Calculated properties

MgCdTeSe in Cm, superlattice with a 4 + 4 repeat by HSE06 hybrid DFT → density of states within about 0.4 eV of the Fermi level 0.043 states/eV per atom
MgPb₂SnSe₂S₂ in P2₁/m, superlattice with a 2 + 2 repeat by r2SCAN meta-GGA → volume 25 Å³ per atom
ZrRh in Cmmm by MACE-MPA-0 (machine-learned potential) → volume 18 Å³ per atom [measured: ZrRh (Pm-3m): volume 17.24 Å³/atom (diffraction)]
TaNbIr6 in P-3m1, 2 + 2 superlattice by DFT (PBEsol) → calculated band gap 0.0 eV